How well do first-principles methods describe C4H9NO3 (P212121)?

Volume: calculated: MACE-MPA-0+D3(BJ) (machine-learned potential) 8.438 Å³/atom; r2SCAN+rVV10 7.9 Å³/atom; HSE06+D3 7.721 Å³/atom; r2SCAN+D3(BJ) 7.618 Å³/atom; r2SCAN+D4 7.677 Å³/atom; rVV10 7.755 Å³/atom | lab: 8.38 Å³/atom (100 K, diffraction)
Formation energy: calculated: r2SCAN+D4 -0.56 eV/atom; rVV10 -0.566 eV/atom; r2SCAN+rVV10 -0.544 eV/atom; r2SCAN+D3(BJ) -0.563 eV/atom; MACE-MPA-0+D3(BJ) (machine-learned potential) -0.691 eV/atom | lab: -776.3 kJ/mol, or -0.4733 eV/atom (formation enthalpy)